Simulation summary

B2 NaCl | PET-OMat-S+D3(BJ) (machine-learned potential) | energy relative to the rock-salt phase: 135.4 meV/atom
Zn₃Ag [#187], +3.6% biaxial strain in the (0001) plane, other dimensions held | PBE+D4 | mean in-plane stress σ_∥ (positive = tensile): 6.009 GPa
VTi₃Si₈ [#8] | DFT (LDA) | DOS within ~0.4 eV of E_F: 0.388 states/eV per atom
Sr2ZrFeO6 [Fm-3m], +1.6% uniaxial strain along [110] | DFT-PBE | ρ: 5.524 g/cm³ | mean nearest-neighbour distance: 2.092 Å | shortest bond length from O to its first coordination sphere: 1.885 Å | largest O–ligand distance in the first coordination shell: 2.085 Å | mean lateral strain ε_lat: -0.413 %
InGaPSb [#25], -2% biaxial strain in the (001) plane | DFT-PBE | largest Ga–ligand distance in the first coordination shell: 2.640 Å | ε_⊥ (normal to the (001) plane): 1.819 %
RuSi₂ [#225] | CHGNet 0.3.0 (machine-learned potential) (remark: without LO-TO splitting) | highest Γ-point phonon frequency: 126 cm^-1
Ga₂MgGeN₄ [#25], -1% biaxial strain in the (001) plane | PET-MAD-S 1.6 (machine-learned potential) | energy relative to the unstrained structure: 1.711 meV/atom | mean in-plane stress σ_∥ (positive = tensile): -2.397 GPa
TiHfPb₂O₆ [#107] | DFT-PBEsol (remark: without LO-TO splitting) | highest Γ-point phonon frequency: 807 cm^-1
SnGe [#216] | GFN1-xTB (tight binding) | volume per atom: 28.3 Å³/atom
GaSc₂YN₄ [#12], -2.4% uniaxial strain along [001] | DFT-r2SCAN | effective mass of electrons: 0.29 m_0
rhombohedral NbKO₃, -2% uniaxial strain along [11-20] | DFT-PBEsol | energy relative to the unstrained structure: 2.866 meV/atom | uniaxial stress (+ tensile, − compressive): -3.729 GPa
TaReS2Te2 [P3m1], +0.75% biaxial strain in the (0001) plane | PBE+D3(BJ) | lattice parameter along the a axis: 3.420 Å | lattice constant c: 12.46 Å | ρ: 9.031 g/cm³ | mean nearest-neighbour distance: 2.536 Å | shortest bond length from Ta to its first coordination sphere: 2.468 Å | largest Ta–ligand distance in the first coordination shell: 2.773 Å
ReMoS₄ [#164] | DFT (LDA) | DOS within ~0.4 eV of E_F: 0.433 states/eV per atom
Rb₃Sb [#194], on the lattice of K3Sb | DFT-r2SCAN | calculated bandgap: 0.56 eV; vs measured: unstrained Rb3Sb (β, cubic): band gap = 1.0 eV
AlB₅N₆ [#155], +1% biaxial strain in the (0001) plane | PBE+D3(BJ) | ε_⊥ (normal to the (0001) plane): -0.020 %
VTe₂, free-standing 2D crystal | DFT (LDA) | E_vac − E_F: 4.93 eV
MoW₃S₂Se₆ [#6] | PBEsol+SOC | calculated bandgap: 0.70 eV
cubic WO₃ | DFT-r2SCAN | volume per atom: 13.8 Å³/atom; vs measured: WO3 (P21/c): volume = 13.24 Å³/atom (diffraction)
HfZrBa₂O₆ [#123], on the lattice of Pb2ZrHfO6 | DFT-PBE | calculated direct band gap: 3.509 eV
NbTaY₂O₈ [#5] | DFT-PBE | volume per atom: 12.5 Å³/atom
Ti₂CN [#166] | DFT-PBE | DOS within ~0.2 eV of E_F: 0.339 states/eV per atom | avg. Fermi velocity v_F: 5.886 10⁵ m/s
wurtzite ZnS [#186], -1.2% biaxial strain in the (0001) plane | MACE-MPA-0 (machine-learned potential) | volume per atom: 19.9 Å³/atom; vs measured: unstrained ZnS (P63mc): volume = 19.81 Å³/atom (diffraction)
LuLaO₃ [#156], +1.6% uniaxial strain along [0001] | SevenNet-l3i5+D3(BJ) (machine-learned potential) | energy relative to the unstrained structure: 1.257 meV/atom | uniaxial stress (+ tensile, − compressive): 1.754 GPa
Al₂InP₂As [#156], +1.12% shear strain between [1-100] and [11-20] | PBE+D3(BJ) | calculated bandgap: 0.76 eV